First-principles data

According to BEEF-vdW, InGaAl6Sb8 in Cm has a cell volume per atom of 31.3 Å³/atom.

According to HSE, NaLiCaMgBr₆ in R3 has a cell volume per atom of 27.9 Å³/atom.

According to SevenNet-0 (machine-learned potential), Ga3Al2NP4 in Cm has a cell volume per atom of 18.9 Å³/atom.

At the r²SCAN level, Rb₄ThSe₄ in P-1 shows a cell volume per atom of 40.6 Å³/atom.

At the r²SCAN level, Cd2SeTe in Pmn21 shows a cell volume per atom of 31.9 Å³/atom.

According to PET-OMat-S (machine-learned potential), Zr4Pt4SiGe3 in Pm has a cell volume per atom of 17.2 Å³/atom.

At the r²SCAN level, CaMnOS in Cmc21 (remark: not the ground state) shows a cell volume per atom of 18.4 Å³/atom.

At the GGA-PBEsol level, Sc₄CoRh₅Sn₄ in Pm shows a cell volume per atom of 17.5 Å³/atom.

Experimentally, SiC (R3m) has a volume of 10.33 Å³/atom (diffraction). At the GGA-PBEsol level, SiC (silicon carbide) in Cm shows a cell volume per atom of 10.8 Å³/atom.

According to PET-OMAD-S (machine-learned potential), Sr₂Cd₂P₃ in C2/m has a cell volume per atom of 23.6 Å³/atom.

According to EAM (force field), Ti₂PtAl₃ in Cmmm (remark: doubtful: it relaxed to a cell whose proportions differ from the given one's by over 8%) has a cell volume per atom of 16.5 Å³/atom.

At the GGA-PBEsol level, YLuS2Te in C2 (remark: doubtful: it relaxed to a cell whose proportions differ from the given one's by over 8%) shows a cell volume per atom of 28.2 Å³/atom.

According to GGA-PBEsol, MnCo₂Ni₂Pt₃ in Cm has a cell volume per atom of 12.6 Å³/atom.

Measurements on Zr2Si (I4/mcm) find a volume of 19.39 Å³/atom (diffraction). According to GGA-PBEsol, Zr2Si in I4/mcm has a cell volume per atom of 18.9 Å³/atom.

According to GGA-PBEsol, Mn2Pd3Au6 in C2/m has a cell volume per atom of 15.7 Å³/atom.

As measured, CaRuO3 (Pnma) has a volume of 11.29 Å³/atom (diffraction). At the r²SCAN level, CaRuO3 in P6322 shows a cell volume per atom of 13.3 Å³/atom.

In experiments on MgCu2O3 (Pmmn), the volume is 9.94 Å³/atom (diffraction). At the GGA-PBEsol level, MgCu₂O₃ in Pmmn shows a cell volume per atom of 10.0 Å³/atom.

At the r²SCAN+D4 level, BaBi₂O₆ in P-31m shows a cell volume per atom of 17.3 Å³/atom.

At the GGA-PBEsol level, Ba₂Ag₂Zn₄GaPb in C2 shows a cell volume per atom of 23.1 Å³/atom.

At the PET-MAD-S 1.6 (machine-learned potential) level, Ru₅Rh in P-6m2 shows a cell volume per atom of 13.5 Å³/atom.

At the r²SCAN level, AgSn₅ in Cmmm shows a cell volume per atom of 25.6 Å³/atom.

According to GGA-PBEsol, La₆Hf₂Sc in Immm has a cell volume per atom of 29.1 Å³/atom.

According to HSE06+D3, Bi₂Te₃SeCl₈ in P1 has a cell volume per atom of 33.4 Å³/atom.

According to SevenNet-0 (machine-learned potential), Hf₆Fe₅Ni in Immm (remark: doubtful: it relaxed to a cell whose proportions differ from the given one's by over 8%) has a cell volume per atom of 15.6 Å³/atom.

According to r²SCAN, SnSi3Ge4C8 in Fmm2 has a cell volume per atom of 11.7 Å³/atom.

At the PET-OMat-S+D3(BJ) (machine-learned potential) level, BaCdTiSe₄ in P2₁/m shows a cell volume per atom of 27.6 Å³/atom.

At the r²SCAN level, Cs2ZnSnTe3Se in Cm shows a cell volume per atom of 37.7 Å³/atom.

At the MACE-MPA-0 (machine-learned potential) level, MnFe₅CoGe in Pm shows a cell volume per atom of 11.8 Å³/atom.

At the PET-OMat-S (machine-learned potential) level, Ni₄PdAlGa₂ in P4/mmm shows a cell volume per atom of 12.4 Å³/atom.

At the MACE-MPA-0 (machine-learned potential) level, Ba₂SrBi₂ in P-3m1 shows a cell volume per atom of 46.2 Å³/atom.

According to r²SCAN, NbV₃Mo₂Si₄ in Amm2 has a cell volume per atom of 13.9 Å³/atom.

At the GGA-PBEsol level, Bi3O4I in P4/mmm shows a cell volume per atom of 18.8 Å³/atom.